DFT results

formula & space group & system & method & remark & ionization potential (IP) [eV] & experimental value \\
\hline
InAlPAs & R3m & (11-20) surface, 8.2 Å film & PBEsol+D3 & - & 5.23 & - \\
ScInN2 & I41/amd & (001) surface, 6.8 Å film & PBEsol & - & 3.89 & - \\
3R-MoS₂ & - & two-dimensional structure, N = 4 layers & PBE+D3(BJ) & doubtful & 5.06 & MoS2 (2H monolayer, P63/mmc): ionisation energy 6.02 eV (monolayer, UPS) \\
GeSb₂Se₂Te₂ & - & two-dimensional structure & rVV10 & doubtful & 5.92 & - \\
ordered LiTa₀.₅Nb₀.₅O₃ & R3̄ & (112̄0) surface plane, thickness t = 10.4 Å & PBEsol & doubtful: the cells may differ in a second way, such as a distortion that only some of them made, so their differences needn't come from the stated change & 6.71 & - \\
thortveitite (Sc₂Si₂O₇) & C2/m & (110) surface plane, thickness t = 5.1 Å & LDA & - & 7.27 & - \\
beta-RuP₄ & P1̄ & (001) surface plane, thickness t = 18.5 Å & LDA & - & 5.28 & - \\
Sc₂S₂Se & I4̄m2 & (100) surface plane, thickness t = 7.6 Å & PBEsol & - & 5.78 & - \\